formula	space group	case	theory	remark	result	experiment
K2NiF4-type AgCs2F4	I4/mmm	-	r²SCAN	-	lattice constant a 4.449 Å; lattice constant c 14.62 Å; density 5.163 g/cm³; mean distance to the nearest neighbour 2.429 Å; shortest distance between two atoms 2.184 Å	a = 4.59, c = 14.213 Å (295 K, neutron powder diffraction)
wurtz-kesterite GeLi2Se4Zn	-	Mg substitutional on Li (site 1 of 2), 1 of 8 replaced	r²SCAN	-	lattice constant a 6.612 Å; lattice constant b 6.946 Å; lattice constant c 10.58 Å; mean distance from the doped site to its 4 nearest neighbours 2.579 Å; change in volume per atom 1.267 %	-
Ba2SrMg2As4	C2/m	-	TPSS	doubtful: it includes the strain energy of another functional's geometry	energy of mixing from Ba3Mg2As4 and Sr3Mg2As4 in the C2/m structure -13.12 meV/atom	-
Br6Mg2Mn	P-31m	-	HSE06	-	largest spin moment on one atom 4.559 μB	-
GeLa6Se5	C2/m	-	PET-OMAD-S (machine-learned potential)	-	shear modulus (Hill average) 19.26 GPa; Young's modulus (Hill average) 53.04 GPa; Poisson's ratio (Hill average) 0.377; longitudinal speed of sound in a polycrystal 3.887 km/s; transverse speed of sound in a polycrystal 1.725 km/s; elastic Debye temperature 191.3 K	-
Cu2GeS2Se2Zn	Fmm2	-	r²SCAN	-	lattice constant a 7.619 Å; lattice constant b 7.724 Å; lattice constant c 10.92 Å	-
hexagonal LaH3O3	P63/m	neutral O vacancy, 28-atom cell, from the pure elements	r²SCAN	-	formation energy 4.06 eV	-
Au4Cu2Zn3(001) surface	C2/m	thickness t = 5.9 Å	HSE06	-	theoretical band gap 0.00 eV	-
GaGe7Zr4	C2	-	r2SCAN+D3(BJ)-ATM	-	density of states within about 0.4 eV of the Fermi level 0.222 states/eV per atom	-
In4N2PAs	P1	O substituting for N (site 1 of 2), 1 in 8	r²SCAN	-	lattice constant a 3.885 Å; lattice constant b 6.888 Å; lattice constant c 6.779 Å; change in volume per atom 2.121 %	-
GaHPRb	P3m1	Ba substitutional on Rb, 1 of 9 replaced	optB88-vdW	-	substitution energy 0.03 eV	-
CuF6Pb(11-20) surface	R-3	thickness t = 10.8 Å	r²SCAN	-	mean distance to the nearest neighbour 1.943 Å; distance between the film's outermost nuclei 11.29 Å; shortest distance between two atoms 1.759 Å	-
C3Nb2V2(001) surface	C2/m	thickness t = 5.0 Å	PBEsol	-	density of states within about 0.2 eV of the Fermi level 0.755 states/eV per atom	-
Au14InZn	P4/mmm	Ag substitutional on Au (site 2 of 5), 1 of 28 replaced	HSE06	doubtful: it includes the strain energy of another functional's geometry	substitution energy -0.19 eV	-
BIr2Zn2(100) surface	P4/mbm	thickness t = 5.7 Å	LDA	-	work function 4.41 eV	-
B4PAsSb2	I-42m	neutral Sb vacancy, 32-atom cell, from the pure elements	MS0	doubtful: it includes the strain energy of another functional's geometry	formation energy 4.58 eV	-
NiPt(11-20) surface	P3m1	thickness t = 4.0 Å	PBEsol	-	mean distance to the nearest neighbour 2.441 Å; distance between the film's outermost nuclei 2.641 Å; shortest distance between two atoms 2.245 Å	-
PRu2SiSr	I4mm	-	HSEsol	-	density of states within about 0.2 eV of the Fermi level 0.358 states/eV per atom	-
AgCaPdZn(11-20) surface	R3m	thickness t = 8.8 Å	PET-OMAD-S (machine-learned potential)	-	surface energy 0.96 J/m2	-
ZrTaC	C2/m	(110) surface, 6.1 Å film	r²SCAN	-	density of states within about 0.2 eV of the Fermi level 0.865 states/eV per atom	-
In3N8Sc5	P4mm	-	MACE-MPA-0+D3(BJ) (machine-learned potential)	-	shear modulus (Hill average) 128.5 GPa; Young's modulus (Hill average) 315.1 GPa; elastic constant C11 384.8 GPa; elastic constant C12 83.04 GPa; elastic constant C13 115.2 GPa; elastic constant C33 329.7 GPa	-
AgCuHf2K2S6	Amm2	-	PET-OMat-S (machine-learned potential)	doubtful: the cell and its end members may not have kept one structure	energy of mixing from KCuHfS3 and KAgHfS3 in the Cmcm structure 2.184 meV/atom	-
MgNi4Ti	F-43m	Co substitutional on Ni, 1 of 16 replaced	r2SCAN+rVV10	-	substitution energy 0.50 eV	-
La3W2N6	I4/mmm	-	PET-OMAD-S (machine-learned potential)	-	volume 14.7 Å³/atom	-
AlTaTiW	-	slab cut parallel to the (110) plane, ~12 Å thick, outermost Al replaced by Ag	HSE06	-	work function 4.72 eV	-
hexagonal close-packed Ru	-	Cu on a lattice site, +1.6% equibiaxial strain parallel to (0001), Cu doping level 6.25%	HSE06	-	density of states within about 0.4 eV of the Fermi level 0.711 states/eV per atom	-
Ag3PdSc4	P4/mmm	-	r²SCAN	-	lattice constant a 3.366 Å; lattice constant c 13.69 Å	-
NiPdY4	C2/c	-	HSE06	-	density of states within about 0.4 eV of the Fermi level 0.904 states/eV per atom	-
CoCsF3	P6_3/mmc	-	LDA	doubtful: it includes the strain energy of another functional's geometry	formation energy -2.29 eV/atom	-
Ba2CuN2	I4/mmm	neutral Cu monovacancy, 25 atoms per supercell, pure elements as reference	HSE06	doubtful: it includes the strain energy of another functional's geometry	formation energy 3.15 eV	-
BiInSe3	Pnma	-	PBEsol	-	transverse speed of sound in a polycrystal 1.360 km/s; elastic Debye temperature 151.5 K	-
Ba2SiO2S2	P21/m	-	MACE-MPA-0+D3(BJ) (machine-learned potential)	-	volume 22.0 Å³/atom	-